Computed values

- Zn2In2O5 [P63/mmc]: HSE06@PBE calculated smallest direct gap 2.327 eV
- cubic Sn3SiC4 [P-43m, cubic], ε_biax = -0.8% in the (001) plane: DFT (LDA) lowest optical phonon at the zone centre (negative if imaginary) 141.9 cm⁻¹, mean electronic relative permittivity 8.933, long-wavelength refractive index (mean over directions) 2.989
- monoclinic Hf3ZrO8 [P2/m, monoclinic], constrained to the ZrTi3O8 lattice: vdW-DF-cx (remark: doubtful) electron effective mass 0.63 electron masses
- SrZrO3 [Pm-3m], at 5 GPa: PET-MAD-S 1.6 (machine-learned potential) bulk modulus 181 GPa; vs expt.: SrZrO3 (Pnma) at ambient pressure: bulk modulus 157 GPa (powder, quoted from McKnight et al. and Knight and Bull)
- hexagonal niobium carbide (NbC) [P-6m2, hexagonal]: DFT-PBEsol formation energy -0.21 eV per atom; vs expt.: NbC (Fm-3m): formation enthalpy -138 kJ/mol (298 K)
- monoclinic MoSeO4 [P2/m, monoclinic], P = 7.5 GPa: DFT-PBEsol density of states within about 0.4 eV of the Fermi level 0.407 states/eV per atom
- α-quartz silica [P3121, trigonal]: vdW-DF-cx volume 12.0 Å³ per atom; vs expt.: volume 12.57 Å³/atom (diffraction)
- tetragonal TaLaTe [P4/nmm, tetragonal], P = 4 GPa: DFT-r2SCAN density of states within about 0.2 eV of the Fermi level 1.458 states/eV per atom
- CsCl-type CdAg: PBE+D3 (remark: without LO-TO splitting) highest zone-center phonon 118 cm⁻¹
- rhombohedral Bi2Te2Se [R-3m, rhombohedral], ε_biax = -3% in the (0001) plane: PBE+D3(BJ) strain normal to the (0001) plane 3.355 %
- half-Heusler BiFeNb [F-43m, cubic]: GW (G0W0@LDA) calculated smallest direct gap 0.820 eV
- KLaTa2O6 [P4/mmm]: DFT (LDA) (remark: doubtful: it includes the strain energy of another functional's geometry) formation energy -3.17 eV per atom
- orthorhombic GeSi7 [Pmm2, orthorhombic]: DFT-r2SCAN calculated band gap 0.72 eV
- cubic SnHfSr2O6 [Fm-3m, cubic]: r²SCAN+D3(BJ)-ATM (remark: without LO-TO splitting) highest zone-center phonon 860 cm⁻¹
- trigonal AlScN2 [P3m1, trigonal], P = 10 GPa: PBE0 calculated band gap 3.77 eV
- Pt2GeSi [P21/m], +3% biaxial strain in the (010) plane: DFT-PBE volume 16.6 Å³ per atom
- trigonal V2HfO6 [P-3m1, trigonal]: optB86b-vdW density of states within about 0.2 eV of the Fermi level 0.578 states/eV per atom, spin polarisation near the Fermi level 100 %, largest spin moment on one atom 1.121 μB
- rhombohedral HgBaO2 [R-3m, rhombohedral]: r²SCAN+rVV10 formation energy -1.79 eV per atom
- nantokite (copper(I) chloride), uniaxial strain ε = +2% along [001]: GLLB-SC calculated band gap 2.57 eV; vs expt.: unstrained CuCl (F-43m): band gap 3.4 eV
- rhombohedral lithium hexafluoroaurate (LiAuF6) [R-3, rhombohedral], ε_biax = +0.8% in the (0001) plane: DFT (LDA) lowest optical phonon at the zone centre (negative if imaginary) 171.7 cm⁻¹
- cubic barium stannate: CHGNet 0.3.0 (machine-learned potential) volume 14.7 Å³ per atom; vs expt.: volume 13.87 Å³/atom (diffraction)
- Nb2V2MnC3 [P63/mmc]: DFT-PBE volume 12.0 Å³ per atom
- tetragonal AlYSc2N4 [P4/mmm, tetragonal]: DFT-PBEsol (remark: doubtful) lowest optical phonon at the zone centre (negative if imaginary) -188.0 cm⁻¹
- Ca3CrFeO6 [R-3c]: PBE+U magnetic moment 0.18 μB per atom
- hexagonal Ta2CN [P-6m2, hexagonal], uniaxial strain ε = -1.2% along [0001]: SevenNet-0 (machine-learned potential) (remark: without LO-TO splitting) highest zone-center phonon 607 cm⁻¹
- Mo2SSe3, 2D form: DFT-r2SCAN (remark: doubtful) electron affinity 3.78 eV
- In3Ga2BN6 [P3m1]: GFN1-xTB (tight binding) volume 13.7 Å³ per atom
- orthorhombic In2Ag3Zr3 [Pmm2, orthorhombic]: DFT-PBEsol volume 19.9 Å³ per atom
- WSeTe, 2D form, uniaxial strain of -0.5% parallel to the shortest primitive vector: HSE06@PBE calculated smallest direct gap 1.858 eV
- aluminum nitride (AlN), constrained to the GaN lattice: PBEsol0 calculated smallest direct gap 5.278 eV; vs expt.: unstrained AlN (2H, P63mc): band gap 6.2 eV (300 K)
- trigonal zirconium diselenide (ZrSe2) [P-3m1, trigonal]: HSEsol (remark: doubtful: the step to a band edge, which was taken from another method's bands, may not hold here) calculated smallest direct gap 1.633 eV; vs expt.: smallest direct gap 1.61 eV
- orthorhombic CsO3Cl [Pmn21, orthorhombic], ε_biax = +1.5% in the (100) plane: DFT-PBE (remark: doubtful) hole mass (harmonic mean over directions) 6.914 m_e